DFT (r2SCAN) run on Th2N2S (space group P-3m1, #164), (11-20) face, 15.9 Å thick film finished: surface energy per unit area = 1.31 J/m²
r²SCAN-L run on Ir3NiSi2 (space group P-4m2, #115), neutral vacancy on the Ni sublattice, calculated in a cell of 24 atoms finished: DOS within ~0.4 eV of EF = 0.666 states/eV per atom
AM05 run on FeSeS (space group P2_13, #198), neutral H at an interstitial site, 24-atom cell, chemical potentials of the pure elements (remark: doubtful: it includes the strain energy of another functional's geometry) finished: defect formation enthalpy ΔHf = 1.04 eV
SG4 run on ScAu5 (space group P-62m), (10-10) surface, 17.3 Å film (remark: doubtful: it includes the strain energy of another functional's geometry) finished: surface energy per unit area = 1.24 J/m²
SOGGA run on Ga3Al3PAs5 (space group Pmm2, #25), neutral Ga-on-As antisite defect (next to 4 Al), calculated in a cell of 24 atoms (remark: doubtful: the moment doesn't fit the electron count, so bands are partly filled on this k-mesh) finished: net μ_spin per cell = 0.681 Bohr magnetons, maximum local spin moment = 0.114 Bohr magnetons
DFT (r2SCAN) run on RuPt3, (110)-oriented film, slab thickness ca. 10 Å, Miller indices {100} in the underlying cubic lattice, Au substitution at the outermost Pt positions finished: computed Eg = 0.00 eV
rVV10 run on Mo3VS5Se3 (space group Pm, #6), neutral vanadium-on-Se antisite defect (site 2 of 3), 24-atom cell, chemical potentials of the pure elements finished: defect formation enthalpy ΔHf = 2.47 eV
DFT (r2SCAN) run on Ti4AlSnC2 (space group P-6m2, #187), neutral Ti-on-Sn antisite defect, calculated in a cell of 32 atoms finished: average outward breathing displacement of the defect's nearest neighbours = -0.001 angstrom, maximum atomic displacement in the host lattice = 0.035 angstrom
DFT (r2SCAN) run on ScAl2 (space group Cmmm, #65), neutral H at an interstitial site, calculated in a cell of 72 atoms finished: maximum atomic displacement in the host lattice = 0.243 angstrom
hybrid DFT (HSE06) run on NiAu2Zn (space group P4mm, #99), (110) face, 8.1 Å thick film (remark: doubtful: it includes the strain energy of another functional's geometry) finished: surface energy per unit area = 1.15 J/m²
B3LYP run on monoclinic Ba2BiTaO6, Ru incorporated on the Ta sublattice, sublattice concentration 1/4 finished: computed widest gap in the density of states around EF = 2.044 eV, computed HOMO-LUMO gap = 2.044 eV, net μ_spin per cell = 3 Bohr magnetons, maximum local spin moment = 1.851 Bohr magnetons; vs expt.: Ba2BiTaO6 (R-3): band gap = 3.2 eV (film, 40 nm, optical absorption)
DFT (r2SCAN) run on Ca2GeP2 (space group Cmc2_1, #36), (100) face, 3.8 Å thick film finished: E_vac − E_VBM = 2.97 eV